Crystal; Space group; System; experimental value; Theory; Remark; Result
MoRu4Cu; I422, tetragonal; on the lattice of MoCo4Cu; -; WC; -; N(E) within ~0.2 eV of EF 0.985 states/eV per atom
Fe5Zn2Si; Cmmm, orthorhombic; -; -; PET-OMat-S (machine-learned potential); not the ground state; V/N 12.0 Å^3/atom
RbNbO3; P4mm, tetragonal; -; -; DD-RSH-CAM; -; computed Eg (direct) 5.618 eV
FePtNi3; Imm2, orthorhombic; on the lattice of FeCoNi3; -; HSE; -; computed Eg 0.00 eV
Nb2SSeTe2; P3m1, trigonal; +1% biaxial strain in the (0001) plane, other dimensions held; -; HISS+SOC; -; N(E) within ~0.4 eV of EF 0.464 states/eV per atom
SnSi4C; P3m1, trigonal; -1% biaxial strain in the (0001) plane; -; rev-vdW-DF2; -; "N(E) within ~0.4 eV of EF 0.235 states/eV per atom; elastic strain energy 1.589 meV atom⁻¹; ⟨σ∥⟩ (tension positive) -1.448 GPa"
RbAgC2; P4_2/mmc, tetragonal; -; RbAgC2 (P4/mmm): highest zone-centre phonon = 1961 cm⁻¹ (powder, Raman); r²SCAN; without LO-TO splitting; maximum zone-center phonon frequency (no LO-TO splitting) 2027 cm⁻¹
LaPd6Bi; P4/mmm, tetragonal; -; -; GGA-PBEsol; without LO-TO splitting; maximum zone-center phonon frequency (no LO-TO splitting) 166 cm⁻¹